First-principles data

When Al4SiC4 (P63mc) is calculated with r2SCAN+rVV10, the formation energy is -0.20 eV/atom.
When Sc3InO (Pm-3m) is calculated with r2SCAN+rVV10, the weighted surface energy γ̄ (Wulff shape) is 1.472 J/m^2, the relative area of the most exposed facet family in the Wulff construction is 39 %, the flatness of the Wulff polyhedron is 1, the Wulff shape elongation is 1, the sphericity Ψ of the equilibrium particle shape is 0.95 and the E_f of a 5 nm nanoparticle is -1.449 eV/atom.
We ran DFT (r2SCAN) on Ti6VGa5 (P2/m) and found that its bulk modulus is 120 GPa.
When Ag18CoN6Se5O18 (P3) is calculated with DFT (r2SCAN), the rigidity modulus is 10 GPa and the modulus of elasticity in tension is 30 GPa.
We ran r2SCAN, from the Fermi surface on UIr2 (Fd-3m) and found that its average unscreened plasma frequency is 3.47 eV.
We ran r2SCAN+U on Mn5O8 (C2/m) and found that its calculated bandgap energy is 1.53 eV.
We ran DFT (r2SCAN) on ilmenite-type magnesium metagermanate (R-3) and found that its effective electron mass mn* in the direction of lowest mass is 0.35 m0, its maximum directional electron effective mass is 0.40 m0, its energy separation to the next conduction band at the CBM is 3.02 eV, its smallest splitting between the lowest and next conduction bands near the conduction band minimum is 2.90 eV, its splitting between the spin-up and spin-down conduction band minima is 0.00 eV and its minimum eigenvalue of the hole effective-mass tensor is 2.96 m0.
When Sr3Zr2O7 (Fmm2) is calculated with hybrid DFT (HSE06), the calculated bandgap energy is 4.83 eV.
When a (001) slab of SrO3 (Aea2) is calculated with DFT (r2SCAN) (remark: may be polar), the surface energy is 0.98 J/m^2.
When Ag3PdF6 (P21/c) is calculated with hybrid DFT (HSE06), the calculated bandgap energy is 1.76 eV.
We ran DFT (r2SCAN) on Y4Ge3 (I-43d) and found that its surface energy of the most stable facet and termination is 1.19 J/m^2 and its work function of the most stable termination of the lowest-energy surface is 3.74 eV.
When Bi10Te3 (R-3m) is calculated with DFT (r2SCAN), the magnetization M is 0.00 μB/atom.
We ran r2SCAN+U on Ca2CoSbO6 (P21/c) and found that its maximum local magnetic moment is 3.03 Bohr magnetons, its μ_0M_s is 0.00 T and its energy of the lowest non-ferromagnetic order relative to the ferromagnetic state is -20.1 meV per magnetic atom.
When Tl(Zn) in ordered ZnGe0.5Si0.5P2 (I-4) is calculated with a hydrogen-like model (on r2SCAN's band mass) (remark: a hydrogen-like estimate), the donor level below the CBM is 0.05 eV and the depth ΔE of the deepest defect level from the closer of Ec and Ev is 0.05 eV.
When CsSbTeO6 (Imma) is calculated with DFT (r2SCAN), the flatness of the Wulff polyhedron is 1 and the Wulff shape elongation is 1.05.
When PdSi31B16P16 (C2) is calculated with hybrid DFT (HSE06), the calculated bandgap energy is 0.53 eV.
We ran DFT (r2SCAN) on CrZr31N32 (Pm-3m) (remark: the magnetic order is undecided) and found that its magnetization M is 0.00 μB/atom.
We ran the study of doping limits (r2SCAN, against HSE06's band edges) on HgZn4Te5 (R3m) and found that its n-type dopability limit below the conduction-band minimum (CBM) is 0.49 eV and its E_pin(p-type) − E_VBM is -0.52 eV.
When Th2Al3Si4 (Cmce) is calculated with DFT (r2SCAN), the rigidity modulus is 48 GPa and the modulus of elasticity in tension is 123 GPa.
We ran r2SCANh on Sn8Nb7O24(AsO4) (Cm) and found that its calculated bandgap energy is 2.58 eV.
We ran r2SCAN+U on NaFe3O5 (Cmcm) and found that its bulk modulus is 146 GPa.
When LaMg6Ga2 (P4/mmm) is calculated with the RPA on formation and cohesion (on r2SCAN's orbitals), the energy of formation from the elements within the RPA is -0.26 eV/atom.
We ran DFT (r2SCAN) on Zr7NbN8 (Fm-3m) and found that its atomic volume is 11.9 Å³ per atom.
When WPd7 (I4/mmm) is calculated with DFT (r2SCAN), the rigidity modulus is 77 GPa and the modulus of elasticity in tension is 205 GPa.
We ran DD-r2SCANH with spin-orbit coupling on thallium(I) orthovanadate (Imm2) and found that its smallest vertical gap relative to the band gap Eg, both from DD-r2SCANH is 0.25 eV.
We ran DFT (r2SCAN) on S(i) in Zr4SiC3 (P63/mmc) (remark: with one Si atom pushed out of its site) and found that its volume change on inserting one S atom is 4.8 Å³.
We ran r2SCAN+rVV10 on caesium dithionate (P63mc) and found that its atomic volume is 19.2 Å³ per atom. Measurements on Cs2S2O6 (P63mc) find a volume of 20.19 Å³/atom (diffraction).
We ran DFT (r2SCAN) on La3B2N4 (Immm) and found that its atomic volume is 14.2 Å³ per atom.
We ran DFT (r2SCAN) on a (131) slab of KCu2S3 (Cmcm) and found that its surface energy is 0.27 J/m^2.
We ran DFT (r2SCAN) on a (110) slab of ordered HgSe0.5S0.5 (P-4m2) and found that its r2SCAN energy change on adsorption of NH3 without dissociation is -0.41 eV.
We ran hybrid DFT (HSE06) on normal spinel dimagnesium titanate (Fd-3m) and found that its calculated bandgap energy is 6.30 eV.
We ran DFT (r2SCAN) on Mg2PdCd2 (I4/mmm) and found that its magnetization M is 0.00 μB/atom.